Simulation summary

Task: estimate the PBEsol result for the (110) surface of IrRhZnAl in F-43m (8.4 Å film).
Answer: calculated electronic band gap 0.00 eV

Task: estimate the r²SCAN+D3(BJ)-ATM result for the (100) orthorhombic ordered K0.2Na0.8I surface in Immm, orthorhombic (6.9 Å thick film).
Answer: valence band maximum below the vacuum level 5.55 eV

Task: estimate the r2SCAN result for orthorhombic Hg3Cd3Se2Te4 in Pmm2, orthorhombic.
Answer: atomic volume 33.2 Å³/atom

Q: What does RS-DDH give for trigonal KLiPdCl6 in P312, trigonal?
A: The calculated largest eigenvalue gap in the neighborhood of the Fermi level is 4.109 eV and the calculated HOMO-LUMO energy gap ΔE_HL is 4.109 eV.

Task: estimate the LAK result for In substituting for Sn (4-fold site) in LaAg2Sn2 in P4/nmm (12.5% In).
Answer: mean density of states in a window of roughly ±0.4 eV centred on E_F 0.387 states/eV per atom

Q: What does v2-sregTM give for the (100) tetragonal ZrAu2Al2 surface in P4/nmm, tetragonal (4.1 Å thick film)?
A: The calculated electronic band gap is 0.00 eV.

Q: What does LDA give for the (001) surface of Zr2Ni7 in C2/m (11.9 Å film) (remark: doubtful: it includes the strain energy of another functional's geometry)?
A: The specific surface energy is 2.67 J/m^2.

Task: estimate the HSE06 result for the (110) monoclinic AuSbTe surface in C2/c, monoclinic (4.2 Å thick film).
Answer: mean nearest-neighbour distance 2.695 angstrom, film thickness t from the outermost nuclear positions 3.094 angstrom and shortest nearest-neighbor distance 2.676 angstrom

Task: estimate the r2SCAN result for the (001) orthorhombic Pd8AuSn2 surface in Immm, orthorhombic (6.0 Å thick film).
Answer: mean density of states in a window of roughly ±0.2 eV centred on E_F 0.787 states/eV per atom

Task: estimate the TASK result for orthorhombic GaAlS3 in Cmc21, orthorhombic (remark: doubtful).
Answer: average electron effective mass 0.46 m_0

Q: What does PET-OMat-S (machine-learned potential) give for In replacing Pb (In_Pb) (site 2 of 2) in rhombohedral LiTlPb2O6 in R3, rhombohedral (1 out of 8)?
A: The ΔE_sub is -0.48 eV.

Q: What does HISS+SOC give for rhombohedral SnGe3Se3Te in R3m, rhombohedral?
A: The calculated electronic band gap is 0.43 eV.

Q: What does LDA give for Si substituting for Zn in ZnWO4 in P2/c (1 in 4) (remark: doubtful: the moment doesn't fit the electron count, so bands are partly filled on this k-mesh)?
A: The net spin magnetic moment per cell is 0.786 Bohr magnetons and the largest atomic spin magnetic moment is 0.456 Bohr magnetons.

Task: estimate the SOGGA result for Sn replacing Bi (Sn_Bi) (site 1 of 2) in monoclinic Sc4AsSbBi2 in P2/m, monoclinic (1 out of 8) (remark: doubtful: it includes the strain energy of another functional's geometry).
Answer: ΔE_sub 0.60 eV

Q: What does HSE12s give for a sheet of PbMn2I6 in C2/m (2 layers)?
A: The magnetic moment is 1.11 Bohr magnetons per atom.

Task: estimate the HSE06 result for Ni replacing W (Ni_W) in δ-WN in P-6m2, hexagonal (1 out of 18).
Answer: ΔE_sub -1.80 eV

Task: estimate the SevenNet-0+D3(BJ) (machine-learned potential) result for LiNbO3-type MgTiO3.
Answer: compression modulus 163 GPa
In experiments on MgTiO3 (R-3), the bulk modulus is 161 GPa (single crystal, high-pressure single-crystal X-ray diffraction).

Task: estimate the PET-OMat-S (machine-learned potential) result for Ca4CdHg3Ge4 in I-42m.
Answer: isotropic shear modulus μ (Hill approximation) 22.81 GPa, polycrystalline Young's modulus (Hill) 58.86 GPa, maximum phonon frequency at Γ (simulation cell) 169.8 1/cm, mixing energy relative to CaHgGe and CaCdGe in the P4/nmm structure -1.054 meV atom⁻¹, isotropic Poisson ratio (VRH) 0.290 and polycrystalline longitudinal elastic wave velocity v_l 3.432 km/s

Q: What does HSE06 give for the (100) orthorhombic K5H4F surface in Immm, orthorhombic (3.9 Å thick film)?
A: The calculated electronic band gap is 3.41 eV.

Task: estimate the BEEF-vdW result for Co substituting for Zn in Hf4ZnGaN2 in P-6m2 (1 in 4).
Answer: mean density of states in a window of roughly ±0.4 eV centred on E_F 0.423 states/eV per atom

Task: estimate the HSEsol result for the (110) tetragonal V3PdCu surface in I4mm, tetragonal (4.2 Å thick film).
Answer: electron work function 4.42 eV

Task: estimate the PBEsol result for RuZn4Cd2 in I4/mmm.
Answer: mean density of states in a window of roughly ±0.4 eV centred on E_F 0.369 states/eV per atom, isotropic shear modulus μ (Hill approximation) 47.89 GPa, polycrystalline Young's modulus (Hill) 125.2 GPa, maximum phonon frequency at Γ (simulation cell) 239.2 1/cm, mixing energy relative to RuZn6 and RuCd6 in the Fm-3m structure 62.25 meV atom⁻¹ and isotropic Poisson ratio (VRH) 0.307

Task: estimate the OFR2 result for trigonal Ru2Co5Cu5 in P3m1, trigonal.
Answer: mean density of states in a window of roughly ±0.4 eV centred on E_F 0.829 states/eV per atom, spin polarization P close to the Fermi level -22.46 % and largest atomic spin magnetic moment 1.723 Bohr magnetons

Q: What does PBEsol give for monoclinic La3Ga2Ge4 in C2/m, monoclinic?
A: The atomic volume is 22.9 Å³/atom.

Task: estimate the HSE06 result for a neutral Al vacancy in HfPtAl in P31m (27-atom cell).
Answer: mean density of states in a window of roughly ±0.4 eV centred on E_F 0.341 states/eV per atom

Q: What does r2SCAN give for a neutral vacant Ru site (Va_Ru) in hexagonal Zr5RuSb3 in P63/mcm, hexagonal (relative to the pure elements, supercell of 36 atoms)?
A: The formation energy E_f is 0.37 eV.

Q: What does r2SCAN give for Co4N in Pm-3m?
A: The mean density of states in a window of roughly ±0.4 eV centred on E_F is 0.872 states/eV per atom, the spin polarization P close to the Fermi level is -77.89 % and the largest atomic spin magnetic moment is 2.074 Bohr magnetons.
In experiments on Co4N (Pm-3m), the ordered moment is 1.43 μB (film, for Co, 300 K, XMCD).

Q: What does vdW-DF2 give for a neutral interstitial H atom (H_i) in rhombohedral Pt2NiCuAl2 in R3m, rhombohedral (simulation box of 24 atoms)?
A: The mean density of states in a window of roughly ±0.4 eV centred on E_F is 0.509 states/eV per atom.

Task: estimate the r2SCAN result for the (110) surface of HfZrCSi in P4/mmm (7.5 Å film).
Answer: specific surface energy 1.05 J/m^2

Task: estimate the PET-OMat-S (machine-learned potential) result for Sb replacing Se (Sb_Se) (site 9 of 9) in monoclinic Ta4MoSSe9 in Cm, monoclinic (1 out of 27) (remark: doubtful: it includes the strain energy of another functional's geometry).
Answer: ΔE_sub 1.44 eV

Task: estimate the HSE12s result for the (010) monoclinic Tl2PdHgCl6 surface in C2/m, monoclinic (10.2 Å thick film) (remark: doubtful: it includes the strain energy of another functional's geometry).
Answer: specific surface energy 0.14 J/m^2

Task: estimate the SOGGA result for the (100) tetragonal MnCoZn2 surface in I4/mmm, tetragonal (7.3 Å thick film) (remark: doubtful: it includes the strain energy of another functional's geometry).
Answer: specific surface energy 1.96 J/m^2